[PET-MAD-S 1.6 (machine-learned potential)] ilmenite-type MgGeO₃: volume = 9.7 Å3/atom [experiment: volume 9.67 Å³/atom (diffraction)]
[SevenNet-0 (machine-learned potential)] alpha-GaAsO₄ in P3₁21: volume = 14.6 Å3/atom [experiment: volume 13.61 Å³/atom (173 K, diffraction)]
[MACE-MPA-0 (machine-learned potential)] MgMnO2 in C2/m: volume = 10.8 Å3/atom
[PET-OMat-S (machine-learned potential)] TiBiMn₂O₆ in R3: volume = 12.3 Å3/atom
[DFT-PBE] MgAl2O4 in R3m, -1.5% biaxial strain in the (0001) plane: volume = 9.5 Å3/atom [experiment: unstrained MgAl2O4 (Fd-3m): volume 9.45 Å³/atom (diffraction)]
[DFT (LDA)] TiNb₅N₆ in R32: volume = 10.1 Å3/atom
[MACE-MPA-0+D3(BJ) (machine-learned potential)] Rb₃Cl₂I in P-6m2: volume = 38.9 Å3/atom
[DFT-PBEsol] Mn2PtCdSb2 in Pm: volume = 21.5 Å3/atom
[DFT-PBEsol] CuPt-type InGaP₂, under biaxial strain of -1.5% in the (0001) plane: volume = 22.2 Å3/atom
[PBE+D3(BJ)] AlB₅P₆ in P-6m2: volume = 17.0 Å3/atom
[DFT (LDA)] CoNiSi2 in Pmn21: volume = 11.4 Å3/atom
[DFT-r2SCAN] 4H-SiC in P6₃mc, +2.4% strain applied along the [1-100] axis: volume = 10.5 Å3/atom [experiment: unstrained SiC (R3m): volume 10.33 Å³/atom (diffraction)]
[MACE-MPA-0 (machine-learned potential)] VSe in Cmcm (remark: doubtful: it relaxed to a cell whose proportions differ from the given one's by over 8%): volume = 17.9 Å3/atom [experiment: VSe (P63/mmc): volume 16.59 Å³/atom (diffraction)]
[MACE-MPA-0 (machine-learned potential)] HfZr₂TiSi₄ in Pmm2: volume = 17.2 Å3/atom
[DFT-r2SCAN] D0a NbNi₃: volume = 12.0 Å3/atom [experiment: volume 12.44 Å³/atom (diffraction)]
[PBE+D3(BJ)] Cd2HgS2Se in P3m1: volume = 26.7 Å3/atom
[DFT-PBE] TiV3O6 in R3m: volume = 19.9 Å3/atom
[rev-vdW-DF2] SnGe₅ in Imm2, under biaxial strain of +2.4% in the (100) plane: volume = 27.1 Å3/atom
[MACE-MPA-0 (machine-learned potential)] SrSnO₃ in Imma, at p = 7.5 GPa: volume = 13.1 Å3/atom [experiment: SrSnO3 (Pnma) at ambient pressure: volume 13.07 Å³/atom (diffraction)]
[PET-OMAD-S (machine-learned potential)] SiGe₃ in P3m1: volume = 22.0 Å3/atom
[DFT-r2SCAN] Cd2HgF6 in P-3m1, +1.5% biaxial strain in the (0001) plane: volume = 13.7 Å3/atom
[PET-MAD-S 1.6 (machine-learned potential)] PNbSe₄ in Cmmm: volume = 23.1 Å3/atom
[DFT-PBEsol] Ba₃ZrSn₂O₉ in P-3m1: volume = 14.2 Å3/atom
[DFT-PBE] La₄Y₂O₉ in C2/m, at p = 10 GPa: volume = 14.7 Å3/atom